Calculated properties

GGA-PBEsol run on Li2BiNbO6 (R-3) finished: volume = 11.2 Å^3/atom
GGA-PBEsol run on CrIn2O4 (Fd-3m) (remark: not the ground state) finished: net spin moment = 0.00 μB per atom
GGA-PBEsol run on Sc2Te3 (C2/c), +2% biaxial strain in the (001) plane finished: strain energy = 4.518 meV per atom, mean in-plane stress σ_∥ (positive = tensile) = 1.574 GPa
revPBE run on rhombohedral Sb2MnFeO6 (R3) (remark: not the ground state) finished: net spin moment = 0.77 μB per atom
PBE+SOC run on Co4HfNbSi4 (Cmmm), +0.8% biaxial strain in the (010) plane finished: electronic density of states near the Fermi level (within about 0.2 eV) = 0.543 states/eV per atom
r²SCAN run on zinc-blende SiGe (F-43m) finished: volume = 21.3 Å^3/atom
rVV10 run on tetragonal MgSn3O4 (P4mm) finished: calculated E_gap = 1.26 eV
GLLB-SC run on TiO2(B), (001) biaxial strain, ε = +3% finished: calculated E_gap = 4.94 eV [expt.: TiO2 (TiO2 (B), C2/m): band gap = 3.0 eV (n-type)]
PET-OMAD-S (machine-learned potential) run on hexagonal ReBaO3 (P63mc), (0001) biaxial strain, ε = +2% finished: volume = 15.6 Å^3/atom
LAK run on ZrMoO5 (I4mm) (remark: doubtful) finished: m_e* = 0.49 mₑ
GGA-PBEsol run on Bi2TiAlO6 (P4/mmm), at 1.5 GPa finished: calculated E_gap = 0.00 eV
MACE-MPA-0 (machine-learned potential) run on rhombohedral InScY2N4 (R3m) finished: volume = 13.5 Å^3/atom
HSE06@PBE run on CdZnCl4 (I-4), -1.5% biaxial strain in the (100) plane finished: calculated E_gap = 4.99 eV
PBE+D3(BJ) run on hexagonal Ga2TeSe (P-6m2), (0001) biaxial strain, ε = -2% finished: volume = 26.5 Å^3/atom
r²SCAN run on hexagonal ScNaF4 (P-6), (11-20) biaxial strain, ε = +2% finished: volume = 10.7 Å^3/atom [expt.: unstrained ScNaF4 (P31): volume = 12.50 Å³/atom (293 K, diffraction)]
GLLB-SC run on monoclinic SnSiO4 (P2), (001) biaxial strain, ε = +2% finished: calculated E_gap = 5.63 eV
GGA-PBE run on cubic TiP (Fm-3m) finished: second-order elastic constant C44 = 56.78 GPa, Poisson's ratio (Voigt–Reuss–Hill average) = 0.248, speed of sound (longitudinal, polycrystalline) = 7.649 km/s, speed of sound (shear waves, polycrystal) = 4.430 km/s, θ_D^el = 587.2 K
HSE06@PBE run on WSeTe, sheet, +1% biaxial strain in its plane (remark: doubtful) finished: electron affinity = 3.06 eV
LDA run on NbWTiVO8 (Cm) finished: volume = 11.9 Å^3/atom
GGA-PBE run on cubic WNb (Pm-3m) finished: electronic density of states near the Fermi level (within about 0.2 eV) = 0.611 states/eV per atom, ⟨v_F⟩ = 7.888 10⁵ m/s, Hill shear modulus = 80.99 GPa, E_VRH = 218.4 GPa, energy per atom referenced to the Cmmm structure = 4.49 meV per atom
rev-vdW-DF2 run on rhombohedral SnGe4STe4 (R3m) finished: lattice constant a = 4.192 Å, c = 53.38 Å, crystallographic density D_x = 5.837 g/cm3, average nearest-neighbor distance ⟨d_NN⟩ = 2.830 Å, smallest first-neighbour distance of tellurium = 2.846 Å, maximum first-shell bond length around tellurium = 3.207 Å
HSE06@PBE run on MgGe2O3 (P4mm) finished: calculated E_gap = 1.90 eV
GGA-PBE run on Fe4Co3Pt (Cmmm), -2% uniaxial strain along [010] finished: volume = 12.1 Å^3/atom
GGA-PBEsol run on trigonal Cd2CaPSb (P3m1), using the SrCd2PSb cell parameters finished: average nearest-neighbor distance ⟨d_NN⟩ = 2.831 Å, avg. NN distance at the Ca site (12 neighbors) = 3.494 Å
r²SCAN run on Al2MoO6 (P42/mnm) finished: bulk modulus B_0 = 234 GPa
rSCAN run on monoclinic PdNiLi4As4 (C2/m) finished: calculated E_gap = 0.00 eV
GGA-PBEsol run on orthorhombic OsSb2 (Pnnm) finished: volume = 21.3 Å^3/atom [expt.: volume = 20.95 Å³/atom (diffraction)]
GGA-PBE run on orthorhombic Co2Fe4Mn (Fmm2) finished: volume = 11.4 Å^3/atom
LDA run on SiGa (I-4m2), on the lattice of SiSn finished: electronic density of states near the Fermi level (within about 0.2 eV) = 0.545 states/eV per atom, ⟨v_F⟩ = 9.699 10⁵ m/s
HSE06@PBE run on alpha-WO3 (P4/nmm), ε_[001] = +0.75%, uniaxial finished: calculated E_gap = 2.21 eV [expt.: WO3 (P21/c): band gap = 2.7 eV (n-type)]
LDA run on GeSi3 (Pmc21), +6.75% shear strain between [001] and [100] (remark: doubtful: the gap is so narrow that the bands may be crossed or inverted) finished: calculated E_g (direct) = 0.210 eV
GGA-PBE run on orthorhombic PdAg2O2 (Immm), P = 2 GPa finished: lattice constant a = 3.022 Å, b-axis length = 4.563 Å, c = 10.06 Å, crystallographic density D_x = 8.477 g/cm3, average nearest-neighbor distance ⟨d_NN⟩ = 2.147 Å, smallest first-neighbour distance of palladium = 2.057 Å [expt.: PdAg2O2 (Immm): a = 3.008 Å (X-ray powder diffraction, on the paper's own axes)]